Calculated properties

## CuSiSe (P-3m1)
r2SCAN+rVV10 results
E_form: -0.10 eV atom⁻¹

## rhombohedral CuGeSbTeSe2 (R3m, #160)
an independent-particle absorption spectrum (r2SCAN, shifted to HSE06's gap) results
calculated blueshift of the optical absorption onset from the electronic band gap: 0.16 eV
optical anisotropy Δn (589 nm): 1.656
real part of the complex refractive index at 589 nm: 4.85

## cubic RhB (rhodium monoboride) (F-43m, #216)
r2SCAN+rVV10 results
E_form: -0.01 eV atom⁻¹

## orthorhombic K7GaAs2 (potassium gallium arsenide) (Immm, #71)
r2SCAN results
shear elastic modulus: 3 GPa
Young modulus: 7 GPa

## rhombohedral NaBiTi2O6 (sodium bismuth titanate) (R3, #146)
r2SCANh, of the electrons alone, at long wavelengths results
refractive index anisotropy (Δn): 0.203
RI: 2.352
experiment: Na0.5Bi0.5TiO3 (alloy, R3c): refractive index = 2.346 (film, at 2066 nm, ellipsometry)

## MgSi8C8 (R-3m)
r2SCAN results
volumetric mass density: 3.18 g/cm^3
energy above the lowest-energy combination of other phases: 31 meV per atom
atomization energy per atom: 6.13 eV atom⁻¹

## rhombohedral Rh5Ir3O12 (rhodium iridium oxide) (R3, #146)
r2SCAN results
volume: 10.7 Å3/atom

## tetragonal PtSe (platinum selenide) (P42/m, #84)
r2SCAN results
shear elastic modulus: 40 GPa
Young modulus: 109 GPa